Simulation summary

We ran LDA on Rb3Cr3Se2S4 in P1 and found that its net magnetization is 0.75 μ_B/atom.
We ran LDA on AcCuF6 in C2/m (at 2.5 GPa) and found that its net magnetization is 0.00 μ_B/atom.
When Ti₃Co₄Zn in R-3m, no. 166 is calculated with LDA, the net magnetization is 0.13 μ_B/atom.
We ran MS-B86bl on GdFe₂ in F-43m, no. 216 and found that its net magnetization is 1.27 μ_B/atom. Experimentally, GdFe2 (C15 Laves (MgCu2 type), Fd-3m) has a saturation moment per atom of 1.2 μB.
We ran TM on Ag2CrInO4 in C2/m (remark: not the ground state) and found that its net magnetization is 0.00 μ_B/atom.
When MnFe₂In in Fm-3m, no. 225 is calculated with LAK (remark: not the ground state), the net magnetization is 2.33 μ_B/atom.
We ran PBEsol on MnAl4 in Im-3m and found that its net magnetization is 0.00 μ_B/atom.
When ordered MnSe₀.₁₂₅Te₀.₈₇₅ in P3m1, no. 156 (keeping the Zn₈SeTe₇ lattice) is calculated with r²SCAN+rVV10, the net magnetization is 2.49 μ_B/atom.
When MnTe in Cmc21 (+2.4% uniaxial strain along [100]) is calculated with LMBJ, the net magnetization is 0.00 μ_B/atom.
We ran HSE06 on FeMn4Ge3 in P4/mmm and found that its net magnetization is 2.42 μ_B/atom. When Mn0.8Fe0.2Ge0.6 (alloy, P63/mcm) is measured, the saturation moment per atom is 1.469 μB (saturation moment per metal atom).
When Co₂AlSi in P4/mmm, no. 123 is calculated with optB88-vdW, the net magnetization is 0.29 μ_B/atom.
We ran PBEsol on LaPdMnGe₂ in F222, no. 22 and found that its net magnetization is 0.74 μ_B/atom.
When Mn₂FeSi in F-43m, no. 216 (keeping the Mn₂FeGe lattice) is calculated with HSE06, the net magnetization is 2.80 μ_B/atom.
When Rh₂Co₃Ni in C2/m, no. 12 (ε = +2% along [001], all other strain components zero) is calculated with TM, the net magnetization is 1.27 μ_B/atom.
When Ba₃Fe₂PbO₉ in P-3m1, no. 164 is calculated with HSE06 (remark: not the ground state), the net magnetization is 0.53 μ_B/atom.
We ran HSE06 on NbCr₃C₄ in Pm-3m, no. 221 and found that its net magnetization is 0.86 μ_B/atom.
We ran HSE06 on TaZrMn₄ in F-43m, no. 216 and found that its net magnetization is 1.82 μ_B/atom.
When GdHBr2 in P63/mmc (on the lattice of ErHBr2) is calculated with HSE06+D3(BJ), the net magnetization is 1.75 μ_B/atom.
We ran LDA on Ba₂CuSeO₆ in Fm-3m, no. 225 and found that its net magnetization is 0.00 μ_B/atom.
When VSe₂ in R-3m, no. 166 is calculated with r²SCAN+D3(BJ), the net magnetization is 0.36 μ_B/atom.
We ran MS-PBEl on FeMn₂CoAl₂ in I4/mmm, no. 139 and found that its net magnetization is 1.47 μ_B/atom.
When TaV₂S₅Se in P3m1, no. 156 is calculated with HSE06+D3(BJ), the net magnetization is 0.32 μ_B/atom.
We ran HSE12s on Sr₂Cr₂OSe₂F₂ in I4/mmm, no. 139 (at p = 12 GPa) and found that its net magnetization is 0.89 μ_B/atom.
When Rh2Ni3 in Immm (-1.5% biaxial strain in the (100) plane) is calculated with HSE06, the net magnetization is 1.01 μ_B/atom.
When Mn₉CoPt₂ in P-3m1, no. 164 is calculated with PBEsol (remark: not the ground state), the net magnetization is 0.27 μ_B/atom.
When Co₄Pt in I4/m, no. 87 is calculated with r2SCAN, the net magnetization is 1.62 μ_B/atom.
We ran PBEsol on Sr₂Mn₂OTe₂F₂ in I4/mmm, no. 139 (uniaxially strained by -0.5% along [110]) and found that its net magnetization is 0.00 μ_B/atom.
When CrSBr in Pmmn, no. 59 is calculated with LDA+U, the net magnetization is 1.00 μ_B/atom. Measurements on it find a saturation moment per atom of 0.9167 μB (orthorhombic layered van der Waals, single crystal, in a saturating field, magnetization).
When FeAuF₆ in R-3, no. 148 is calculated with PBEsol, the net magnetization is 0.38 μ_B/atom.
We ran HISS on CaMnF6 in R-3 (+0.5% biaxial strain in the (0001) plane) and found that its net magnetization is 0.38 μ_B/atom.
When CrNi2 in P63/mmc (on the lattice of CrRh2) is calculated with r2SCAN, the net magnetization is 1.48 μ_B/atom.
When ReAg8 in I4/mmm (on the lattice of RePt8) is calculated with HSEsol, the net magnetization is 0.34 μ_B/atom.